## tetragonal Pd5Hg2In4 (space group #139)
r2SCAN results
atomic volume: 18 A^3/atom

## orthorhombic LiGaO2 (space group #62)
r2SCAN+rVV10 results
atomic volume: 9 A^3/atom
observed: LiGaO2 (Pna21): volume = 10.75 Å³/atom (diffraction)

## triclinic Si4O8Se (space group #1)
r2SCAN results
atomic volume: 16 A^3/atom

## rhombohedral Li7NiSn3 (space group #160)
r2SCAN results
atomic volume: 16 A^3/atom

## hexagonal KGa2W6N9 (space group #174)
r2SCAN results
atomic volume: 12 A^3/atom

## trigonal V4C3S2 (space group #164)
r2SCAN results
atomic volume: 12 A^3/atom

## SrMgBe4As4 (space group P-3m1)
r2SCAN results
atomic volume: 17 A^3/atom

## cubic Rh2ZnTe (space group #225)
r2SCAN+rVV10 results
atomic volume: 15 A^3/atom